First-principles data

N12 gives antiperovskite Sr3SnO (Pm-3m) (-2.4% biaxial strain in the (001) plane) an average volume per atom of 25.6 A^3/atom.

r2SCAN gives rhombohedral ordered In₀.₇₅Al₀.₂₅P (R3m) a calculated minimum direct band gap of 1.485 eV. Experiment gives In0.75Al0.25P (alloy, P63mc) a band gap of 2.05 eV (nanostructure, 300 K, cathodoluminescence).

r2SCAN gives rhombohedral VMo₆ (R3̄m) an average volume per atom of 15.3 A^3/atom.

LDA gives V3GaO6 (R3) (on the lattice of ScV3O6) a net spin moment of 0.60 Bohr magnetons per atom.

rMS-RPBEl predicts that orthorhombic WAlO₄ (Cmmm) (uniaxial [001] strain of -3%) has a N(E) within ~0.2 eV of EF of 0.194 states/eV per atom, an energy difference ΔE with respect to the unstrained lattice of 11.83 meV per atom and a uniaxial stress (tension positive) of -12.53 GPa.

HISS+SOC predicts that monoclinic Nb₄CN₃ (Pm) has a N(E) within ~0.2 eV of EF of 0.293 states/eV per atom.

r2SCAN gives orthorhombic AcLuS₃ (Cmcm) an enthalpy of formation of -2.49 eV per atom.

r²SCAN+D3(BJ) predicts that α-NSe has an average volume per atom of 18.3 A^3/atom.

HSE06 predicts that hexagonal BaNiO₃ (P6₃mc) (uniaxial [11̄00] strain of +0.8%) has a calculated bandgap energy of 3.17 eV.

PBEsol predicts that tetragonal ReFe₂Ni (P4/mmm) (P = 2.5 GPa) (remark: doubtful: it relaxed to a cell whose proportions differ from the given one's by over 8%; without LO-TO splitting) has a highest phonon wavenumber at q = 0 (without LO–TO splitting) of 265 cm⁻¹.

vdW-DF2 gives tetragonal NbF₄ (I4/mmm) (uniaxial [100] strain of +1%) an average volume per atom of 14.2 A^3/atom.

PET-OMat-S+D3(BJ) (machine-learned potential) gives KCd2AlS4 (I-42m) a C44 of 17.85 GPa, an isotropic Poisson ratio (VRH) of 0.343, a polycrystalline longitudinal sound velocity of 4.061 km s⁻¹, a vt (polycrystal) of 1.983 km s⁻¹ and a Debye temperature derived from elastic moduli of 230.8 K.

r²SCAN+SOC predicts that tetragonal Na₂RbPS₄ (I4̄2m) has an average volume per atom of 25.9 A^3/atom.

r²SCAN+D3(BJ)-ATM predicts that tetragonal ScPd₄AlGa₂ (P4/mmm) has an average volume per atom of 15.0 A^3/atom.

HSE06 predicts that RbLiSnCl6 (P312) (+0.8% biaxial strain in the (0001) plane) has an average volume per atom of 31.0 A^3/atom.

N12-SX predicts that trigonal RbMgRhCl₆ (P312) has a calculated minimum direct band gap of 3.766 eV.

PBEsol gives monoclinic Ga₃AlNAs₃ (Pm) (+0.5% (001) biaxial strain) an energy difference ΔE with respect to the unstrained lattice of 0.519 meV per atom and an average in-plane stress (tensile positive) of 0.868 GPa.

r²SCAN+rVV10 predicts that tetragonal Ag₃Cu (P4/mmm) (remark: doubtful) has an average band velocity magnitude at EF of 10.48 10⁵ m/s.

BLYP predicts that tetragonal Hf₂Ga (I4/mmm) (fixed Ti₂Ga cell) has a calculated bandgap energy of 0.00 eV. In the lab, unstrained Hf2Ga (C16 (Al2Cu type), I4/mcm) shows a band gap of 0 eV (a metal, no gap).

PBEsol gives tetragonal LuInN₂ (I4₁/amd) a B0 of 180 GPa.

LDA gives hexagonal LaIrGe (P6̄m2) (remark: doubtful: it includes the strain energy of another functional's geometry) an enthalpy of formation of -0.75 eV per atom.

r2SCAN predicts that monoclinic ordered Mg₀.₂₅Zn₀.₂₅Cd₀.₅Te (Cm) (+3% (010) biaxial strain) has a d_max from Cd to its first coordination shell of 2.913 Å and a strain along the (010) plane normal of -2.308 %.

SevenNet-0 (machine-learned potential) gives rhombohedral FeNi₂Te₃ (R3̄c) a vt (polycrystal) of 1.413 km s⁻¹ and a Debye temperature derived from elastic moduli of 181.4 K.

PET-MAD-S 1.6 (machine-learned potential) gives monoclinic FrTl₂NbSe₃S (Cm) an enthalpy of formation of -0.95 eV per atom.

PBEsol gives BaNi2Ti2O7 (I4/mmm) (remark: not the ground state) a lowest zone-center optical phonon frequency (negative if imaginary) of -208.1 cm⁻¹.

evGW0@r²SCAN predicts that tetragonal CsCdAs (P4/nmm) has a calculated bandgap energy of 0.82 eV.

r2SCAN gives monoclinic Ba₂CaB₂S₆ (C2/m) an average volume per atom of 24.2 A^3/atom.

SevenNet-l3i5 (machine-learned potential) gives CsLaS2 (P63/mmc) an average volume per atom of 33.2 A^3/atom.

r2SCAN gives hexagonal WTiC₂ (P6̄) a unit-cell parameter a of 5.182 Å, a c-axis lattice parameter of 5.782 Å, a crystal density of 9.473 g/cm3 and a nearest-neighbor distance averaged over all atoms of 2.116 Å.

r2SCAN predicts that BaSrPdAg (Amm2) (+2% biaxial strain in the (001) plane) has an average volume per atom of 31.9 A^3/atom.

LDA gives Pb4CdS5 (R-3m) (remark: doubtful) an effective mass of electrons of 0.16 m_0.

SCAN0 predicts that rhombohedral ordered In₀.₄Sc₀.₆N (R3m) has a calculated minimum direct band gap of 3.379 eV.